Relaxed structures from a DFT study of interstitial K in BP (F-43m)

They can include metastable forms and reference structures, such as a clean host or a free molecule. Learned potentials proposed many of the starting structures, and made any amorphous part.

A periodic cell (B27KP27, charge +1), relaxed in r2SCAN with forces of up to 0.21 eV/Å left:
55
Lattice="-6.8043 0 6.8043 0 6.8043 6.8043 -6.8043 6.8043 0" pbc="T T T"
B -2.251 2.252 0.046
B -4.553 4.552 0.045
B -6.804 6.803 0.016
B -2.256 0.041 2.264
B -4.535 2.269 2.276
B -0.042 2.254 2.263
B -6.763 4.55 2.263
B -2.269 4.534 2.276
B -4.549 6.763 2.265
P -3.402 3.402 3.399
P -5.666 5.666 3.401
P -7.943 7.942 3.401
B -2.27 2.271 4.539
B -4.535 4.533 4.54
B -6.804 6.804 4.535
B -4.555 0.038 4.563
B -6.768 2.249 4.564
B -8.97 4.637 4.648
B -0.037 4.554 4.564
B -2.25 6.766 4.563
B -4.636 8.967 4.648
P -5.667 3.402 5.664
P -7.89 5.717 5.711
P -3.404 5.665 5.664
P -10.205 7.942 5.664
P -5.719 7.891 5.711
P -7.942 10.206 5.664
B -4.552 2.253 6.77
B -6.805 4.53 6.809
B -2.253 4.55 6.77
B -9.078 6.803 6.809
B -4.531 6.804 6.809
B -6.804 9.078 6.809
P -10.207 10.206 7.766
P -7.941 3.405 7.94
P -10.203 5.667 7.94
P -5.719 5.717 7.883
P -12.471 7.941 7.945
P -7.891 7.891 7.883
P -3.407 7.941 7.94
P -5.668 10.203 7.94
P -7.943 12.471 7.945
B -4.649 4.65 8.969
B -8.961 8.959 8.968
B -6.805 6.804 9.082
P -7.941 5.666 10.202
P -10.199 7.772 10.209
P -5.668 7.942 10.202
P -12.64 10.213 10.209
K -10.208 10.206 10.206
P -7.774 10.2 10.209
P -10.214 12.642 10.209
P -7.938 7.938 12.477
P -12.474 12.474 12.477
P -10.206 10.205 12.638

A periodic cell (B27KP27, charge -1), relaxed in r2SCAN with forces of up to 0.27 eV/Å left:
55
Lattice="-6.8043 0 6.8043 0 6.8043 6.8043 -6.8043 6.8043 0" pbc="T T T"
B -4.541 4.538 0.033
B -2.246 2.25 0.056
B -2.252 0.035 2.273
B -4.532 2.266 2.271
B -0.046 2.261 2.256
B -6.761 4.546 2.266
B -2.271 4.533 2.28
B -4.548 6.763 2.264
P -3.39 3.401 3.4
P -5.669 5.67 3.401
P -7.94 7.938 3.397
B -4.535 4.529 4.536
B -6.797 6.813 4.545
B -9.073 9.068 4.541
B -4.544 0.027 4.552
B -6.766 2.263 4.554
B -0.032 4.554 4.56
B -2.256 6.765 4.562
B -4.682 8.964 4.611
B -8.969 4.652 4.698
P -5.67 3.404 5.665
P -7.9 5.721 5.717
P -3.395 5.665 5.667
P -10.2 7.941 5.661
P -5.717 7.901 5.702
P -7.941 10.206 5.663
B -4.548 2.253 6.767
B -6.805 4.545 6.809
B -2.255 4.539 6.777
B -13.589 6.804 6.812
B -9.079 6.808 6.819
B -4.535 6.805 6.81
B -6.8 9.079 6.813
P -10.185 10.195 7.768
P -7.946 3.397 7.939
P -10.203 5.665 7.939
P -5.725 5.712 7.886
P -12.479 7.942 7.934
P -7.91 7.898 7.899
P -3.391 7.938 7.938
P -5.666 10.202 7.93
P -7.943 12.47 7.943
B -4.699 4.626 8.964
B -8.97 8.945 8.998
B -6.801 6.81 9.08
P -7.942 5.666 10.21
P -10.183 7.777 10.194
P -5.666 7.938 10.201
P -12.683 10.203 10.179
K -10.254 10.24 10.22
P -7.805 10.202 10.213
P -10.163 12.646 10.224
P -7.94 7.934 12.48
P -12.47 12.459 12.46
P -10.134 10.233 12.642

A periodic cell (B27KP27, charge -1, net moment 2 μB), relaxed in r2SCAN with forces of up to 0.22 eV/Å left:
55
Lattice="-6.8043 0 6.8043 0 6.8043 6.8043 -6.8043 6.8043 0" pbc="T T T"
B -2.252 2.254 0.043
B -4.552 4.548 0.042
B -6.804 6.804 0.014
B -2.252 0.037 2.267
B -4.532 2.269 2.277
B -0.042 2.255 2.264
B -6.763 4.548 2.264
B -2.272 4.535 2.277
B -4.552 6.767 2.268
P -3.401 3.402 3.398
P -5.668 5.671 3.403
P -7.941 7.937 3.402
B -4.534 4.535 4.542
B -6.804 6.804 4.545
B -9.075 9.072 4.541
B -4.551 0.033 4.559
B -6.769 2.251 4.564
B -0.035 4.552 4.563
B -2.254 6.772 4.558
B -4.647 8.975 4.647
B -8.962 4.632 4.652
P -5.669 3.404 5.665
P -7.897 5.711 5.713
P -3.402 5.669 5.663
P -10.206 7.939 5.663
P -5.712 7.897 5.712
P -7.94 10.205 5.664
B -4.552 2.254 6.771
B -6.807 4.533 6.815
B -2.253 4.549 6.772
B -9.08 6.804 6.815
B -4.53 6.804 6.815
B -6.802 9.076 6.814
P -10.207 10.206 7.763
P -7.943 3.402 7.938
P -10.21 5.667 7.938
P -5.715 5.713 7.889
P -12.474 7.942 7.939
P -7.895 7.894 7.888
P -3.399 7.94 7.938
P -5.666 10.205 7.938
P -7.94 12.47 7.939
B -4.658 4.635 8.975
B -8.952 8.971 8.976
B -6.805 6.804 9.086
P -7.941 5.669 10.203
P -10.213 7.777 10.206
P -5.669 7.939 10.203
P -12.642 10.21 10.198
K -10.208 10.207 10.202
P -7.771 10.201 10.199
P -10.201 12.637 10.207
P -7.939 7.941 12.472
P -12.475 12.471 12.472
P -10.204 10.207 12.629

A periodic cell (B27KP27, charge -3), relaxed in r2SCAN with forces of up to 0.20 eV/Å left:
55
Lattice="-6.8043 0 6.8043 0 6.8043 6.8043 -6.8043 6.8043 0" pbc="T T T"
B -2.251 2.256 0.043
B -4.554 4.547 0.043
B -6.804 6.803 0.015
B -2.251 0.034 2.271
B -4.529 2.269 2.28
B -0.04 2.259 2.265
B -6.765 4.545 2.265
B -2.276 4.534 2.28
B -4.554 6.77 2.27
P -3.402 3.402 3.397
P -5.667 5.674 3.403
P -7.942 7.934 3.403
B -4.533 4.537 4.546
B -6.804 6.804 4.549
B -9.076 9.07 4.545
B -4.549 0.029 4.556
B -6.771 2.251 4.564
B -0.034 4.552 4.564
B -2.255 6.775 4.556
B -8.952 4.624 4.651
B -4.651 8.982 4.655
P -5.673 3.403 5.664
P -7.902 5.706 5.713
P -3.399 5.672 5.662
P -10.21 7.935 5.662
P -5.706 7.902 5.713
P -7.936 10.204 5.664
B -4.552 2.255 6.773
B -6.808 4.536 6.818
B -2.252 4.549 6.773
B -9.082 6.803 6.82
B -4.527 6.803 6.82
B -6.801 9.072 6.818
P -10.206 10.206 7.759
P -7.944 3.401 7.936
P -10.216 5.667 7.937
P -5.714 5.714 7.89
P -12.476 7.943 7.933
P -7.896 7.894 7.89
P -3.394 7.941 7.936
P -5.665 10.206 7.936
P -7.938 12.469 7.933
B -4.675 4.622 8.98
B -8.939 8.985 8.978
B -6.804 6.805 9.091
P -7.938 5.672 10.202
P -10.222 7.779 10.205
P -5.671 7.936 10.202
P -12.644 10.216 10.187
K -10.207 10.207 10.198
P -7.77 10.198 10.189
P -10.19 12.634 10.207
P -7.935 7.943 12.468
P -12.477 12.469 12.468
P -10.207 10.204 12.626

A periodic cell (B27KP27, charge -3, net moment 2 μB), relaxed in r2SCAN with forces of up to 0.18 eV/Å left:
55
Lattice="-6.8043 0 6.8043 0 6.8043 6.8043 -6.8043 6.8043 0" pbc="T T T"
B -2.252 2.255 0.042
B -4.553 4.549 0.042
B -6.804 6.804 0.014
B -2.255 0.038 2.268
B -4.533 2.272 2.28
B -0.036 2.255 2.269
B -6.769 4.548 2.269
B -2.272 4.532 2.28
B -4.55 6.765 2.268
P -3.402 3.402 3.397
P -5.673 5.668 3.404
P -7.936 7.94 3.404
B -4.537 4.533 4.546
B -6.805 6.804 4.549
B -9.072 9.075 4.546
B -4.553 0.029 4.562
B -6.773 2.253 4.558
B -0.032 4.55 4.558
B -2.252 6.774 4.562
B -8.971 4.644 4.652
B -4.637 8.964 4.653
P -5.671 3.402 5.662
P -7.903 5.706 5.713
P -3.402 5.672 5.663
P -10.207 7.936 5.663
P -5.706 7.902 5.713
P -7.937 10.206 5.662
B -4.551 2.253 6.773
B -6.805 4.531 6.819
B -2.254 4.551 6.773
B -9.076 6.803 6.819
B -4.533 6.805 6.82
B -6.804 9.076 6.819
P -10.207 10.206 7.76
P -7.942 3.397 7.935
P -10.212 5.665 7.936
P -5.712 5.713 7.889
P -12.472 7.941 7.933
P -7.897 7.894 7.889
P -3.397 7.943 7.936
P -5.667 10.211 7.935
P -7.941 12.471 7.933
B -4.644 4.651 8.982
B -8.964 8.957 8.982
B -6.805 6.804 9.091
P -7.938 5.672 10.202
P -10.209 7.773 10.197
P -5.671 7.936 10.202
P -12.637 10.201 10.2
K -10.206 10.206 10.198
P -7.775 10.211 10.199
P -10.204 12.639 10.197
P -7.941 7.938 12.467
P -12.473 12.474 12.467
P -10.207 10.205 12.625

A periodic cell (B27KP27, charge -2, net moment 1 μB), relaxed in r2SCAN with forces of up to 0.11 eV/Å left:
55
Lattice="-6.8043 0 6.8043 0 6.8043 6.8043 -6.8043 6.8043 0" pbc="T T T"
B -2.249 2.254 0.048
B -4.549 4.543 0.04
B -6.799 6.805 0.013
B -2.251 0.036 2.271
B -4.533 2.267 2.276
B -0.043 2.255 2.261
B -6.765 4.549 2.266
B -2.273 4.535 2.28
B -4.551 6.765 2.267
P -3.398 3.402 3.398
P -5.668 5.673 3.401
P -7.942 7.935 3.401
B -4.535 4.535 4.544
B -9.074 9.07 4.545
B -4.547 0.028 4.555
B -6.768 2.255 4.561
B -0.035 4.553 4.562
B -6.801 6.808 4.55
B -2.257 6.773 4.557
B -4.663 8.971 4.633
B -8.957 4.637 4.668
P -5.67 3.403 5.665
P -7.901 5.71 5.715
P -3.398 5.672 5.666
P -10.205 7.935 5.662
P -5.709 7.904 5.708
P -7.94 10.207 5.665
B -4.55 2.252 6.77
B -6.806 4.538 6.815
B -2.255 4.546 6.775
B -9.077 6.805 6.82
B -4.534 6.805 6.817
B -6.801 9.076 6.817
P -10.202 10.203 7.758
P -7.945 3.399 7.937
P -10.21 5.666 7.935
P -5.715 5.71 7.889
P -12.474 7.94 7.933
P -7.901 7.898 7.893
P -3.393 7.939 7.936
P -5.667 10.208 7.934
P -7.942 12.471 7.936
B -4.68 4.625 8.979
B -8.95 8.967 8.989
B -6.802 6.806 9.085
P -7.941 5.671 10.205
P -10.212 7.775 10.2
P -5.669 7.936 10.203
P -12.661 10.208 10.186
K -10.217 10.216 10.202
P -7.774 10.202 10.197
P -10.182 12.64 10.211
P -7.94 7.938 12.47
P -12.475 12.467 12.466
P -10.179 10.218 12.629

A periodic cell (B27KP27, charge -2, net moment 3 μB), relaxed in r2SCAN with forces of up to 0.20 eV/Å left:
55
Lattice="-6.8043 0 6.8043 0 6.8043 6.8043 -6.8043 6.8043 0" pbc="T T T"
B -2.251 2.254 0.041
B -4.552 4.55 0.041
B -6.805 6.804 0.013
B -2.256 0.039 2.267
B -4.533 2.272 2.278
B -0.037 2.255 2.268
B -6.768 4.548 2.268
B -2.271 4.532 2.277
B -4.548 6.765 2.267
P -3.402 3.402 3.397
P -5.671 5.667 3.405
P -7.939 7.941 3.404
B -4.536 4.533 4.542
B -6.804 6.804 4.541
B -9.073 9.075 4.542
B -4.551 0.031 4.561
B -6.772 2.254 4.559
B -0.031 4.549 4.558
B -2.254 6.773 4.56
B -8.974 4.639 4.656
B -4.636 8.968 4.652
P -5.671 3.402 5.663
P -7.899 5.709 5.711
P -3.402 5.671 5.665
P -10.206 7.937 5.664
P -5.71 7.9 5.71
P -7.939 10.205 5.663
B -4.55 2.254 6.77
B -6.805 4.532 6.815
B -2.254 4.55 6.77
B -9.076 6.803 6.815
B -4.534 6.805 6.815
B -6.805 9.076 6.815
P -10.207 10.206 7.765
P -7.941 3.4 7.937
P -10.209 5.666 7.938
P -5.712 5.713 7.892
P -12.472 7.941 7.937
P -7.897 7.895 7.891
P -3.401 7.941 7.939
P -5.668 10.208 7.938
P -7.942 12.471 7.936
B -4.637 4.646 8.97
B -8.972 8.961 8.97
B -6.805 6.804 9.09
P -7.937 5.672 10.205
P -10.21 7.774 10.2
P -5.672 7.936 10.206
P -12.636 10.198 10.206
K -10.207 10.206 10.202
P -7.776 10.212 10.206
P -10.205 12.639 10.2
P -7.941 7.938 12.47
P -12.473 12.473 12.471
P -10.205 10.207 12.632

A periodic cell (B27KP27, net moment 1 μB), relaxed in r2SCAN with forces of up to 0.19 eV/Å left:
55
Lattice="-6.8043 0 6.8043 0 6.8043 6.8043 -6.8043 6.8043 0" pbc="T T T"
B -2.252 2.253 0.045
B -4.552 4.55 0.045
B -6.804 6.804 0.015
B -2.252 0.041 2.266
B -4.534 2.27 2.277
B -0.04 2.252 2.265
B -2.27 4.534 2.277
B -6.764 4.552 2.265
B -4.553 6.763 2.266
P -3.402 3.402 3.399
P -5.67 5.669 3.402
P -7.939 7.938 3.402
B -4.536 4.534 4.542
B -6.804 6.804 4.547
B -9.073 9.074 4.542
B -4.553 0.035 4.562
B -6.769 2.251 4.562
B -8.966 4.643 4.646
B -0.036 4.553 4.562
B -2.251 6.768 4.562
B -4.643 8.964 4.646
P -5.667 3.402 5.663
P -7.895 5.712 5.715
P -3.404 5.667 5.663
P -10.205 7.941 5.663
P -5.714 7.896 5.715
P -7.942 10.206 5.663
B -4.551 2.253 6.774
B -6.806 4.528 6.814
B -2.253 4.551 6.774
B -9.079 6.802 6.814
B -4.53 6.805 6.814
B -6.803 9.08 6.814
P -10.206 10.206 7.764
P -7.942 3.401 7.938
P -10.207 5.666 7.939
P -5.717 5.715 7.883
P -12.472 7.94 7.941
P -7.892 7.893 7.882
P -3.402 7.942 7.939
P -5.666 10.207 7.938
P -7.941 12.472 7.94
B -4.651 4.652 8.98
B -8.958 8.957 8.98
B -6.805 6.804 9.083
P -7.942 5.667 10.2
P -10.205 7.772 10.203
P -5.667 7.941 10.2
P -12.639 10.209 10.202
K -10.207 10.206 10.201
P -7.774 10.203 10.202
P -10.208 12.641 10.203
P -7.94 7.939 12.472
P -12.473 12.473 12.471
P -10.206 10.205 12.629

A periodic cell (B27KP27, charge +1), relaxed in r2SCAN with forces of up to 0.14 eV/Å left:
55
Lattice="-6.8043 0 6.8043 0 6.8043 6.8043 -6.8043 6.8043 0" pbc="T T T"
B -0.019 0.018 0.019
B -2.313 2.31 0.016
B -2.295 0.037 2.299
B -4.499 2.3 2.341
B -6.835 4.637 2.339
P -3.383 3.516 3.388
P -5.618 5.749 3.388
P -7.953 7.987 3.383
B -2.288 2.318 4.515
B -4.524 4.609 4.548
B -6.816 6.846 4.512
B -6.802 2.333 4.582
B -9.152 4.569 4.604
B -11.366 6.787 4.603
P -5.658 7.95 5.613
P -7.985 10.279 5.615
P -5.659 3.475 5.68
P -7.923 5.741 5.685
P -3.393 5.739 5.678
P -10.196 8.015 5.687
B -5.254 10.676 6.407
B -6.658 9.277 6.666
B -4.528 2.336 6.817
B -6.8 4.605 6.816
B -2.273 4.593 6.811
B -4.54 6.858 6.811
B -8.854 7.086 6.805
K -10.537 5.396 6.861
P -7.971 3.485 7.913
P -5.662 5.738 7.943
P -12.453 7.968 7.912
P -10.198 10.277 7.945
P -3.417 7.979 7.959
P -7.768 8.169 7.963
P -7.961 12.525 7.959
P -5.683 10.258 8.133
P -9.476 6.468 8.593
B -6.836 2.298 9.021
B -9.019 4.633 9.092
B -4.55 4.583 9.077
B -11.307 6.92 9.089
B -6.724 6.906 9.101
B -9.031 9.214 9.102
P -12.514 10.227 10.143
P -7.916 5.773 10.204
P -10.163 8.02 10.201
P -10.238 12.504 10.231
P -5.636 7.988 10.279
P -7.949 10.304 10.278
B -6.918 4.555 11.225
B -11.386 9.016 11.226
B -9.06 6.878 11.394
P -10.33 10.038 12.378
P -12.697 12.417 12.377
P -7.943 7.995 12.507

A periodic cell (B27KP27, net moment 1 μB), relaxed in r2SCAN with forces of up to 0.20 eV/Å left:
55
Lattice="-6.8043 0 6.8043 0 6.8043 6.8043 -6.8043 6.8043 0" pbc="T T T"
B -4.465 2.212 2.341
B -6.785 4.487 2.347
B -9.044 6.811 2.349
B -4.508 6.768 2.286
P -3.336 3.408 3.401
P -5.633 5.638 3.433
P -7.863 7.943 3.407
B -2.069 2.409 4.462
B -2.234 6.751 4.546
B -4.523 9.039 4.548
B -6.745 2.169 4.577
B -9.066 4.506 4.597
B -4.484 4.505 4.563
B -6.77 6.785 4.562
K -11.36 6.756 5.633
P -5.622 3.351 5.664
P -7.922 5.649 5.669
P -3.362 5.636 5.701
P -5.645 7.913 5.701
P -7.898 10.193 5.945
P -9.651 8.442 5.978
P -6.27 11.812 5.977
B -6.789 4.491 6.756
B -8.988 6.802 6.84
B -4.513 6.766 6.826
B -2.251 9.019 6.821
B -6.746 8.985 6.926
B -11.277 9.117 6.852
B -4.597 11.203 6.877
B -9.1 11.344 6.934
B -6.87 13.488 6.885
P -7.909 3.366 7.909
P -10.199 5.646 7.922
P -5.68 5.618 7.896
P -12.433 7.889 7.93
P -7.916 7.898 7.971
P -3.376 7.89 7.974
P -10.201 10.205 7.995
P -5.624 10.105 8.065
P -7.967 12.457 8.065
B -9.035 4.518 9.043
B -6.845 6.797 8.991
B -13.563 9.046 9.048
B -11.316 11.295 9.024
B -9.051 9.045 9.119
P -7.909 5.677 10.145
P -5.688 7.896 10.11
P -12.408 10.161 10.149
P -10.184 7.897 10.225
P -10.1 12.376 10.154
B -5.075 6.098 10.273
P -7.913 10.145 10.268
B -6.228 5.036 10.911
P -7.915 7.857 12.5
P -10.215 10.16 12.501

A periodic cell (B27KP27, charge +1), relaxed in r2SCAN with forces of up to 0.30 eV/Å left:
55
Lattice="-6.8043 0 6.8043 0 6.8043 6.8043 -6.8043 6.8043 0" pbc="T T T"
B -4.456 2.222 2.331
B -6.783 4.486 2.347
B -9.047 6.821 2.337
B -4.508 6.766 2.288
P -3.338 3.409 3.407
P -5.634 5.638 3.431
P -7.864 7.938 3.411
B -2.062 2.413 4.461
B -9.079 4.489 4.59
B -4.489 4.507 4.561
B -6.766 6.782 4.562
B -2.239 6.751 4.551
B -4.523 9.03 4.553
K -11.359 6.77 5.602
P -5.615 3.354 5.671
P -3.362 5.633 5.699
P -7.917 5.653 5.672
P -5.645 7.911 5.702
P -7.897 10.191 5.943
P -9.651 8.437 5.972
P -6.269 11.811 5.982
B -6.789 4.48 6.791
B -8.986 6.8 6.845
B -4.493 6.781 6.823
B -2.24 9.029 6.818
B -6.74 8.987 6.923
B -11.275 9.112 6.859
B -4.59 11.211 6.871
B -9.094 11.349 6.928
B -6.869 13.491 6.882
P -7.911 3.361 7.93
P -10.201 5.648 7.924
P -5.651 5.639 7.896
P -12.433 7.883 7.933
P -7.909 7.902 7.966
P -3.364 7.908 7.963
P -10.186 10.199 7.981
P -5.621 10.113 8.057
P -7.963 12.456 8.064
B -9.043 4.517 9.048
B -6.843 6.802 9.008
B -11.296 11.268 9.037
B -13.562 9.035 9.052
B -9.053 9.036 9.119
P -5.687 7.925 10.104
P -10.114 12.393 10.14
P -7.923 5.675 10.153
P -10.185 7.892 10.226
P -12.41 10.148 10.161
B -5.127 6.086 10.252
P -7.917 10.145 10.263
B -6.259 5.012 10.914
B -6.76 8.977 11.39
P -7.92 7.854 12.501
P -10.221 10.151 12.502

A periodic cell (B27KP27, charge -1), relaxed in r2SCAN with forces of up to 0.21 eV/Å left:
55
Lattice="-6.8043 0 6.8043 0 6.8043 6.8043 -6.8043 6.8043 0" pbc="T T T"
B -4.464 2.186 2.317
B -4.507 6.773 2.29
B -6.772 4.482 2.357
B -9.012 6.817 2.364
P -3.346 3.394 3.393
P -5.631 5.646 3.436
P -7.872 7.953 3.408
B -2.094 2.41 4.476
B -2.227 6.74 4.546
B -4.536 9.052 4.531
B -9.003 4.467 4.634
B -4.487 4.501 4.556
B -6.776 6.794 4.557
K -11.366 6.813 5.579
P -5.617 3.341 5.655
P -3.371 5.635 5.7
P -7.937 5.652 5.664
P -5.653 7.925 5.694
P -9.657 8.497 6.037
P -7.934 10.202 5.972
P -6.261 11.817 5.992
B -6.814 4.489 6.714
B -9.006 6.818 6.838
B -4.532 6.763 6.813
B -2.25 8.996 6.806
B -6.753 8.998 6.926
B -11.281 9.17 6.91
B -4.58 11.213 6.866
B -6.847 13.489 6.89
B -9.114 11.378 6.97
P -5.765 5.621 7.818
P -7.919 3.354 7.894
P -10.199 5.654 7.919
P -12.434 7.899 7.937
P -7.945 7.926 7.974
P -3.358 7.868 7.966
P -5.615 10.108 8.056
P -10.244 10.319 8.089
P -7.95 12.463 8.079
B -9.036 4.51 9.038
B -4.706 4.597 9.023
B -6.88 6.794 8.95
B -13.583 9.039 9.052
B -9.07 9.085 9.138
P -5.637 7.775 10.043
P -7.891 5.669 10.138
P -12.463 10.143 10.131
B -4.942 5.891 10.216
P -10.181 7.903 10.232
P -7.88 10.114 10.282
P -9.936 12.421 10.272
B -6.21 5.01 10.932
B -6.693 8.909 11.348
P -7.895 7.838 12.492
P -10.201 10.154 12.489

A periodic cell (B27KP27, charge -1), relaxed in r2SCAN with forces of up to 0.13 eV/Å left:
55
Lattice="-6.8043 0 6.8043 0 6.8043 6.8043 -6.8043 6.8043 0" pbc="T T T"
B -4.461 2.188 2.298
B -6.768 4.467 2.342
B -9.008 6.813 2.35
B -4.508 6.764 2.288
B -6.79 9.04 2.261
P -3.344 3.389 3.384
P -5.633 5.633 3.433
P -7.87 7.945 3.401
B -2.1 2.392 4.469
B -2.225 6.734 4.54
B -4.536 9.045 4.523
B -8.992 4.435 4.587
B -4.483 4.492 4.55
B -6.779 6.779 4.554
K -11.502 6.92 5.607
P -5.611 3.332 5.657
P -7.938 5.628 5.652
P -3.368 5.628 5.696
P -5.655 7.916 5.687
P -9.658 8.481 6.032
P -7.941 10.189 5.968
P -6.27 11.816 5.992
B -6.814 4.479 6.713
B -9.014 6.804 6.82
B -4.53 6.757 6.81
B -2.252 9.001 6.794
B -4.58 11.219 6.846
B -6.758 8.986 6.917
B -11.259 9.186 6.938
B -6.876 13.481 6.907
B -9.114 11.366 6.964
P -5.763 5.61 7.817
P -7.92 3.353 7.892
P -10.207 5.655 7.899
P -12.447 7.905 7.968
P -7.953 7.917 7.964
P -3.356 7.862 7.955
P -5.611 10.102 8.037
P -10.242 10.336 8.11
P -7.966 12.447 8.081
B -6.88 6.789 8.938
B -9.038 4.511 9.03
B -4.739 4.587 9.018
B -9.066 9.074 9.128
P -5.624 7.759 10.011
P -7.88 5.666 10.136
P -12.47 10.143 10.134
B -4.853 5.822 10.2
P -10.18 7.896 10.226
P -7.87 10.1 10.269
P -9.856 12.737 10.579
B -6.191 5.018 10.935
B -6.684 8.89 11.333
P -7.897 7.834 12.488
P -10.203 10.155 12.464

A periodic cell (B64KP64, charge -1), relaxed in r2SCAN with forces of up to 0.12 eV/Å left:
129
Lattice="-9.0723 0 9.0723 0 9.0723 9.0723 -9.0723 9.0723 0" pbc="T T T"
B -9.072 9.081 0.027
B -2.252 2.249 0.069
B -4.555 4.523 0.065
B -6.83 6.832 0.07
B -2.266 0.022 2.264
B -4.539 2.26 2.305
B -6.821 4.538 2.304
B -2.266 4.538 2.301
B -9.053 6.814 2.258
B -4.542 6.814 2.3
P -3.404 3.404 3.431
P -5.68 5.677 3.429
P -7.924 7.957 3.402
P -10.2 10.233 3.406
B -8.978 9.175 4.484
B -6.812 2.268 4.553
B -4.539 4.542 4.56
B -6.809 6.822 4.554
B -2.271 6.812 4.559
B -4.535 9.089 4.561
B -11.331 11.342 4.557
B -9.064 13.619 4.56
K -11.366 6.77 5.522
P -5.675 3.409 5.687
P -7.959 5.694 5.678
P -3.402 5.679 5.695
P -5.666 7.955 5.691
P -12.469 10.198 5.679
P -7.855 10.3 5.688
P -10.201 12.487 5.69
P -9.674 8.488 6.1
B -9.087 2.274 6.817
B -6.813 4.552 6.815
B -4.534 6.814 6.823
B -15.88 9.066 6.814
B -6.782 9.086 6.83
B -2.271 9.078 6.829
B -13.602 11.341 6.814
B -9.07 11.365 6.831
B -11.339 13.613 6.824
B -9.077 15.882 6.83
B -9.021 6.822 6.869
B -11.335 9.132 6.866
B -4.53 11.295 6.913
B -6.861 13.622 6.916
P -7.948 3.413 7.941
P -10.251 5.665 7.942
P -12.491 7.898 7.936
P -14.747 10.209 7.939
P -5.674 5.691 7.955
P -7.917 7.945 7.973
P -3.407 7.946 7.964
P -10.214 10.236 7.98
P -5.673 10.199 7.985
P -12.47 12.48 7.954
P -7.959 12.48 7.983
P -10.213 14.748 7.965
B -6.807 2.275 9.078
B -9.089 4.541 9.071
B -11.359 6.793 9.097
B -6.815 6.822 9.075
B -13.615 9.062 9.066
B -9.076 9.074 9.102
B -4.541 9.091 9.088
B -11.336 11.337 9.079
B -6.815 11.338 9.108
B -13.608 13.615 9.081
B -9.064 13.61 9.083
B -11.338 15.885 9.098
P -5.754 8.012 10.137
P -10.147 12.405 10.135
P -10.196 3.415 10.239
P -12.484 5.671 10.246
P -7.943 5.691 10.203
P -10.217 7.94 10.221
P -14.738 7.963 10.24
P -17.005 10.226 10.224
P -12.469 10.209 10.202
P -7.949 10.211 10.242
P -3.401 10.214 10.236
P -14.741 12.488 10.2
P -7.942 14.752 10.231
P -10.211 17.015 10.22
P -5.688 12.465 10.259
P -12.452 14.784 10.266
B -4.702 6.916 11.185
B -11.235 13.465 11.187
B -6.804 4.554 11.329
B -9.08 6.805 11.349
B -11.348 9.072 11.35
B -6.822 9.088 11.349
B -13.599 11.351 11.325
B -15.859 9.11 11.368
B -9.067 11.332 11.35
B -18.121 11.365 11.369
P -10.163 14.647 12.307
P -12.582 17.06 12.31
P -12.391 12.477 12.373
P -14.759 14.834 12.376
B -11.951 15.275 12.365
P -10.205 5.682 12.499
P -7.946 7.942 12.482
P -12.476 7.954 12.498
P -10.214 10.21 12.483
P -5.682 10.201 12.505
P -14.711 10.259 12.502
P -16.975 12.514 12.501
P -7.956 12.474 12.506
B -13.046 14.176 13.071
B -6.811 6.794 13.607
B -9.082 9.072 13.617
B -11.358 11.344 13.606
B -15.758 11.466 13.639
B -9.11 13.617 13.621
B -13.609 18.118 13.623
P -10.248 12.468 14.749
P -14.76 16.982 14.748
P -10.209 7.948 14.765
P -12.482 10.221 14.772
P -7.951 10.208 14.755
P -17.01 14.749 14.774
P -13.126 14.105 14.95
P -14.72 12.515 14.982
B -11.45 13.493 15.92
B -13.735 15.771 15.913
P -10.209 10.212 17.039
P -17.016 17.021 17.037
P -12.478 12.408 17.127
P -14.821 14.747 17.129
